Computed values

With PBE+SOC, we obtain for zinc blende gallium antimonide (#216) (remark: without LO-TO splitting) a maximum zone-center phonon frequency (no LO-TO splitting) of 210 cm⁻¹. As measured, it has a highest zone-centre phonon of 225.6 cm⁻¹ (zinc blende, Raman scattering).